As measured, LuSi (Cmcm) has a = 4.15, c = 3.75 Å (on the paper's own axes). vdW-DF2 gives LuSi in Cmcm an a-axis lattice constant of 4.232 angstrom, a lattice parameter b of 10.434 angstrom and a cell length c of 3.822 angstrom.

Experiment gives Cu4YBa2O8 (Cmmm) a volume of 13.49 Å³/atom (295 K, diffraction). B3LYP predicts that Y-124 (Cu$_{4}$YBa$_{2}$O$_{8}$) has an atomic volume of 14.1 Å^3/atom.

AM05 predicts that Na$_{2}$Be$_{4}$B$_{4}$O$_{11}$ in No. 1 has an atomic volume of 9.8 Å^3/atom.

optB88-vdW gives cubic BSb a theoretical minimum direct energy gap of 2.37 eV.

Experimentally, Pt3Co (Pm-3m) has an ordered moment of 1.64 μB (L1_2 ordered, for Co, bulk, chemically ordered, polarized neutron scattering) and an ordered moment of 0.26 μB (for Pt, polarized neutron diffraction). vdW-DF-cx gives L12 Pt$_{3}$Co a spin moment of cobalt of 1.96 μB and a spin moment of platinum of 0.32 μB.

Experiment gives Sn2P2S6 (Pc) a = 6.529, b = 7.485, c = 11.317 Å (on the paper's own axes). DFT-HSE06 gives Sn$_{2}$P$_{2}$S$_{6}$ in No. 7 (remark: it relaxed far from the starting structure) an a-axis lattice constant of 6.595 angstrom, a lattice parameter b of 7.702 angstrom, a cell length c of 12.030 angstrom and a β angle of 124.13 °.

Experiment gives BaTiO3 (Pm-3m) a Young's modulus of 120 GPa (cubic, ceramic, above Tc), a C11 of 214 GPa (cubic) and a C12 of 140 GPa (cubic). Experiment gives BaTiO3 (P4mm) a Poisson's ratio of 0.34 (296 K). Experiment gives BaTiO3 (tetragonal, P4mm) a shear modulus of 67 GPa (293 K, polycrystal average from single-crystal data). revPBE gives cubic BaTiO3 in Pm-3m a rigidity modulus μ of the isotropic aggregate of 101 GPa, an E (polycrystalline average) of 248 GPa, a ν$_{iso}$ of 0.230, a C11 of 262 GPa, a C12 of 97.7 GPa and a C13 of 97.7 GPa.

As measured, AlV2C (P63/mmc) has a longitudinal speed of sound of 7.989 km/s (polycrystal, ultrasonic speeds of sound), a transverse speed of sound of 4913 m/s (211 MAX phase) and a Debye temperature of 696 K (polycrystal, from elastic constants, ultrasonic speeds of sound). DFT-r2SCAN predicts that AlV$_{2}$C MAX phase in No. 194 has a sound velocity, longitudinal of 8.66 km s⁻¹, a shear sound velocity of 5.29 km s⁻¹ and a θ$_{Debye}$ of 763 K.

As measured, Cu2MgSiS4 (Pmn21) has a volume of 18.83 Å³/atom (293 K, diffraction). optB88-vdW predicts that Cu2MgSiS4 in Pmn21 has an atomic volume of 19.0 Å^3/atom.

BEEF-vdW predicts that pyrite-type MnTe$_{2}$ has a theoretical band gap of 0.00 eV.

When AuTi3 (Pm-3n) is measured, a = 5.097 Å (A15). DFT-r2SCAN predicts that β-AuTi$_{3}$ has an a-axis lattice constant of 5.094 angstrom.

As measured, Co2Sr2O5 (Ima2) has a volume of 13.36 Å³/atom (diffraction). DFT-HSE06 gives brownmillerite-type Co$_{2}$Sr$_{2}$O$_{5}$ in No. 46 an atomic volume of 13.3 Å^3/atom.

Experiment gives Cr2Nb (Fd-3m) a shear modulus of 81.7 GPa (experiment quoted from Thoma et al. 1997), a Young's modulus of 214.1 GPa (experiment quoted from Chu et al. 1995) and a Poisson's ratio of 0.34 (experiment quoted from Chu et al. 1995). PBE+D3 gives C15 Cr$_{2}$Nb in No. 227 a rigidity modulus μ of the isotropic aggregate of 66.2 GPa, an E (polycrystalline average) of 182 GPa, a ν$_{iso}$ of 0.375, a C11 of 321 GPa, a C12 of 204 GPa and a C13 of 204 GPa.

RPBE predicts that T′-phase Nd$_{2}$CuO$_{4}$ has a heat of formation of -2.38 eV per atom.

As measured, Bi2Te3 (R-3m) has a bulk modulus of 32.5 GPa (alpha, rhombohedral tetradymite). optB88-vdW predicts that alpha-Bi$_{2}$Te$_{3}$ has a bulk modulus of 27 GPa.

BLYP predicts that B2 AlRu in No. 221 has a magnetic moment per atom of 0.00 μB/atom.